hexagonal NiMgP (No. 194) | r2SCAN meta-GGA | lattice parameter along the a axis 3.730 Å | cell length c 7.394 Å
tetragonal AlFeLa2C (No. 123) | HSE06 hybrid DFT (remark: doubtful) | volume per atom 23 Å³/atom
trigonal Al2EuGe2 (No. 164) | SOGGA | magnetic moment 1.4 μB/atom [expt.: saturation moment per atom 1.4 μB (trigonal CaAl2Si2-type, single crystal, 2 K, isothermal magnetization)]
monoclinic Sn2Au3Ca2 (No. 12), neutral Ca vacancy defect (next to 7 Au, 1 Ca and 6 Sn), 42-atom cell | GGA-PBEsol | density of states within about 0.4 eV of the Fermi energy 0.375 states/eV per atom